DFT results

When Hf7Zn (Cmm2, no. 35) is calculated with r2SCAN, the volume is 21 Å³/atom. We ran r2SCAN+rVV10 on cubic CsI3Sn and found that its volume is 47 Å³/atom. In the lab, CsI3Sn (Pnma) shows a volume of 43.59 Å³/atom (300 K, diffraction).